Calculated properties

Task: estimate the DFT-r2SCAN result for monoclinic Ag1 Mn1 O4 in P21/c, No. 14.
Answer: volume 13.5 Å3/atom
In the lab, Ag1 Mn1 O4 (P21/c) shows a volume of 13.95 Å³/atom (diffraction).

Q: What does r2SCAN+rVV10 give for tetragonal Pd1 Ti3 Zn2 in P4mm, No. 99?
A: The volume is 15.3 Å3/atom.

Q: What does DFT-r2SCAN give for orthorhombic O7 Ru1 Y3 in C2221, No. 20?
A: The volume is 12.9 Å3/atom.

Q: What does DFT-r2SCAN give for orthorhombic Cl1 F3 Na1 Sb1 in Pbca, No. 61?
A: The volume is 18.0 Å3/atom.

Task: estimate the r2SCAN+rVV10 result for monoclinic Al1 Cl6 I3 in C2/c, No. 15.
Answer: volume 32.0 Å3/atom
Measurements on it find a volume of 32.59 Å³/atom (diffraction).

Task: estimate the DFT-r2SCAN result for tetragonal Fe1 Pd4 in P4/mmm, No. 123.
Answer: volume 14.5 Å3/atom

Task: estimate the DFT-r2SCAN result for PdTe5 in P2/m.
Answer: volume 29.6 Å3/atom

Task: estimate the DFT-r2SCAN result for monoclinic C2 Hf3 O1 in C2/m, No. 12.
Answer: volume 12.3 Å3/atom